At the r²SCAN level, a (100) slab of NbW (space group P4/nmm) (11.3 Å thick) shows an average nearest-neighbor distance of 2.722 angstrom, a film thickness t from the outermost nuclear positions of 9.170 angstrom and a shortest interatomic contact of 2.664 angstrom.
At the HSE06 level, ordered Hf0.5Ti0.5S (space group Imm2) shows a computed bandgap energy of 0.00 eV.
According to r2SCAN+rVV10, Vac_In× (site 4 of 6) in In3NP2 (space group Cm) (36-atom host supercell, chemical potentials taken from the elemental phases) has a ΔEf of 2.89 eV.
According to HSE06, YMn2Ge2 (space group I4/mmm) has a magnetic moment of 1.46 Bohr magnetons per atom.
At the HSE12 level, Vac_Al× (site 2 of 2) in WRu4Al3 (space group I4/mmm) (32-atom simulation cell) shows a N(E) within ~0.4 eV of EF of 0.328 states/eV per atom.
According to r2SCAN+SOC, As_Sb× (site 4 of 4) in In8PAs3Sb4 (space group Pm) (32-atom host supercell, chemical potentials taken from the elemental phases) (remark: doubtful: it includes the strain energy of another functional's geometry) has a ΔEf of -0.29 eV.
At the PBEsol level, K2PtBr4 (space group P4/mmm) shows an E_form of -1.23 eV per atom. Experimentally, it has a formation enthalpy of -915.2 kJ/mol (298.15 K, National Bureau of Standards selected thermochemical value).
At the r2SCAN+D3(BJ) level, Br_Cl in rhombohedral YOCl (substituted fraction x = 1/8) shows an energy of substitution of 0.47 eV.